First-principles data

* Cu3Ag3Sn2 [Pmm2], +2% biaxial strain in the (001) plane, other dimensions held: DFT (LDA) density of states within about 0.2 eV of the Fermi level 0.270 states/eV per atom
* titanium monoarsenide [P6₃/mmc], uniaxial [11̄00] strain of -1.5%, laterally clamped: LDA+SOC density of states within about 0.2 eV of the Fermi level 0.458 states/eV per atom
* NbZrO₄ [R3̄m], -2.25% [112̄0] uniaxial strain: DFT (LDA) density of states within about 0.2 eV of the Fermi level 0.901 states/eV per atom
* NbS2, sheet, on the lattice of VS2: revPBE density of states within about 0.2 eV of the Fermi level 0.804 states/eV per atom
* GaInPSb [P3m1], -2% (0001) biaxial strain: DFT-PBEsol density of states within about 0.2 eV of the Fermi level 0.210 states/eV per atom, mean Fermi velocity 3.778 10⁵ m/s, energy relative to the unstrained cell 6.724 meV/atom, mean in-plane stress, positive in tension -1.985 GPa
* Ni₂CrMo [P4/mmm], +2.4% (001) biaxial strain: WC (remark: doubtful) density of states within about 0.2 eV of the Fermi level 1.228 states/eV per atom, mean Fermi velocity 2.935 10⁵ m/s
* Co₃Ti₃Ge₂Si [P6̄], +2.4% [11̄00] uniaxial strain: DFT-PBEsol density of states within about 0.2 eV of the Fermi level 0.824 states/eV per atom, energy relative to the unstrained cell 5.125 meV/atom, uniaxial stress, positive in tension 5.015 GPa
* Pr2O3 [P-3m1], -1.5% uniaxial strain along [1-100]: DFT-PBEsol density of states within about 0.2 eV of the Fermi level 2.179 states/eV per atom, spin polarisation near the Fermi level 100 %, largest spin moment on one atom 1.856 μB, energy relative to the unstrained cell 1.207 meV/atom, uniaxial stress, positive in tension -1.901 GPa
* Pb₂Pd [I4/mcm]: DFT-PBEsol density of states within about 0.2 eV of the Fermi level 0.490 states/eV per atom, melting point 762.5 K; vs expt.: melting point = 735 K
* Co₆WTa [P4/mmm]: DFT-r2SCAN density of states within about 0.2 eV of the Fermi level 0.852 states/eV per atom
* MoW₂N₃ [Amm2], -1% (001) biaxial strain: DFT-PBEsol density of states within about 0.2 eV of the Fermi level 0.494 states/eV per atom, energy relative to the unstrained cell 5.528 meV/atom, mean in-plane stress, positive in tension -8.684 GPa
* InAg₃Au [R3m]: DFT-PBEsol (remark: doubtful) density of states within about 0.2 eV of the Fermi level 0.324 states/eV per atom